Simulation summary

formula, space group, functional, computed band gap Eg [eV], experiment
wolframite InTaO4, P2/c, G0W0 with spin-orbit coupling, 5.7, -
MgZn2Se3, Cmc21, an optimally tuned hybrid with spin-orbit coupling, 3.7, -
Zr2TcCo, Fm-3m, r2SCAN meta-GGA, 0.0, -
La2W2N5H, Amm2, HSE06 hybrid DFT, 0.0, -
Bi2O2S, I4/mmm, HSE06 hybrid DFT, 1.6, -
La2GeS, I41/amd, HSE06 hybrid DFT, 0.0, -
Sb2TeS5, Cmcm, HSE06+D3, 0.5, -
rhombohedral YOF, R-3m, HSE06 hybrid DFT, 6.7, band gap 7.2 eV (powder)
Na2PbO3, C2/c, HSE06 hybrid DFT, 1.9, -
Na2Gd2Ti3O10, I4/mmm, HSE06 hybrid DFT, 3.7, -
CaCd2O3, Cmcm, HSE06 hybrid DFT, 1.9, -
CaMg2P2, P-3m1, HSE06 hybrid DFT, 2.1, -
ZrSnO4, P2/c, DD-r2SCANH with spin-orbit coupling, 6.2, -
TlPt2S3, P-3m1, HSE06 hybrid DFT, 1.8, -
La(CN2)F, Cmcm, HSE06 hybrid DFT, 3.9, -
Ca3SbBO3, P63/mmc, HSE06 hybrid DFT, 2.9, -
Tl2TeI6, P21/c, HSE06 hybrid DFT, 2.1, optical gap 1.47 eV (optical)
InSbO4, P21/c, DD-r2SCANH with spin-orbit coupling, 3.8, -
ordered Mg0.2Hg0.8Te, I-4m2, HSE06 hybrid DFT, 0.4, -
Sr2AlSbO6, I4/m, HSE06 hybrid DFT, 4.3, -
ReB2-type OsB2, -, rev-vdW-DF2, 0.0, "OsB2 (Pmmn): band gap 0 eV (a metal, no gap)"
wurtzite-stannite Li2CdGeS4, -, HSE06 hybrid DFT, 3.5, "band gap 3.05 eV (powder, diffuse reflectance)"
CaMg3O4, Pm-3m, HSE06 hybrid DFT, 5.3, -
CuMg2GaTe4, I-42m, r2SCAN meta-GGA, 1.3, -